Computed values

With r2SCAN meta-GGA, we obtain for CoMoMg (P4/nmm) a computed VBM–CBM gap of 0.0 eV.

With r2SCAN meta-GGA, we obtain for Bi₂Ba₂OSe₄ (P2₁/m) a computed VBM–CBM gap of 1.9 eV.

With HSE06 hybrid DFT, we obtain for half-Heusler IrTaGe a computed VBM–CBM gap of 1.6 eV. Experiment gives IrTaGe (F-43m) a band gap of 1.64 eV (cubic half-Heusler (LiAlSi-type), ceramic, 300 K, UV-vis diffuse reflectance).

With r2SCAN meta-GGA, we obtain for CoLiF₄ (P2₁/c) a computed VBM–CBM gap of 1.4 eV.

Calculations on Ho₂S₃O₁₂ (P2/c) with r²SCAN+rVV10 (remark: 4f levels left out) yield a computed VBM–CBM gap of 5.8 eV.

With r²SCAN+rVV10, we obtain for NbS₄ (P1̄) (spin polarization neglected) a computed VBM–CBM gap of 0.0 eV.

With G0W0 with spin-orbit coupling, we obtain for AlGeSiTe (P3̄m1) a computed VBM–CBM gap of 1.4 eV.

With r²SCAN+rVV10, we obtain for Ag4PtSe3 (C2/c) a computed VBM–CBM gap of 0.4 eV.

Calculations on Zn2S3 (P21) with r²SCAN+rVV10 yield a computed VBM–CBM gap of 1.8 eV.

Calculations on Nb₂Ti₃Sb (Ama2) with r2SCAN meta-GGA yield a computed VBM–CBM gap of 0.0 eV.

With HSE06 hybrid DFT, we obtain for Ba₂Si₅N₈ (Pmn2₁) a computed VBM–CBM gap of 4.1 eV. Experimentally, it has an optical gap of 3.98 eV (approximate).

With HSE06+D3, we obtain for C₂₈H₂₆O₂N₈S₁₆ (P1̄) a computed VBM–CBM gap of 1.5 eV.

Calculations on YPSe₃ (P2₁/c) with r²SCAN+rVV10 yield a computed VBM–CBM gap of 1.5 eV.

With r²SCAN+U+rVV10, we obtain for SnCr₂O₅ (C2/c) a computed VBM–CBM gap of 2.7 eV.

Calculations on Ruddlesden–Popper FeSr₂O₃F with r²SCAN+U yield a computed VBM–CBM gap of 2.8 eV.

Calculations on TaHfTh₂Sb₂ (P4̄m2) with r2SCAN meta-GGA yield a computed VBM–CBM gap of 0.0 eV.

Calculations on ZrSc₃N (C2/m) with r2SCAN meta-GGA yield a computed VBM–CBM gap of 0.0 eV.

Calculations on Ga₅Cu₂O₂N (R3̄m) with r2SCAN meta-GGA yield a computed VBM–CBM gap of 0.0 eV.

Calculations on VBaSe₄ (P1) with r2SCAN meta-GGA yield a computed VBM–CBM gap of 0.4 eV.

With r2SCAN meta-GGA, we obtain for HgCuO₂ (I4₁/a) a computed VBM–CBM gap of 0.8 eV.

With r²SCANh, we obtain for K2NaCr3H12 (C2/c) a computed VBM–CBM gap of 3.0 eV.

Calculations on CaMgCoSnS4 (P21/m) with r2SCAN meta-GGA yield a computed VBM–CBM gap of 0.2 eV.

Calculations on Al₆CuOs₃ (P4/mmm) with r2SCAN meta-GGA yield a computed VBM–CBM gap of 0.0 eV.

With r²SCAN+rVV10, we obtain for Sn₄As₂Se (R3̄m) a computed VBM–CBM gap of 0.0 eV.

Calculations on BaC₂ (Cmcm) with r2SCAN meta-GGA yield a computed VBM–CBM gap of 0.0 eV.

Calculations on Ga(HF2)F2 (P21/c) with r²SCAN+rVV10 yield a computed VBM–CBM gap of 6.8 eV.

With r²SCAN+rVV10, we obtain for SnSb₂O₇ (P2₁/c) a computed VBM–CBM gap of 1.4 eV.

Calculations on Co₃ZnS₄ (Pmn2₁) with HSE06 hybrid DFT yield a computed VBM–CBM gap of 2.8 eV.

Calculations on NiSO₃·5H₂O (P1) with HSE06 hybrid DFT yield a computed VBM–CBM gap of 5.1 eV.

With r2SCAN meta-GGA, we obtain for Zr₃DyN₂ (R3̄m) (spin polarization neglected) (remark: 4f levels left out) a computed VBM–CBM gap of 0.0 eV.

With r²SCAN+rVV10, we obtain for NbCrP3 (Cmc21) a computed VBM–CBM gap of 0.0 eV.

With r2SCAN meta-GGA, we obtain for Cu₂PtTi (Pmn2₁) a computed VBM–CBM gap of 0.0 eV.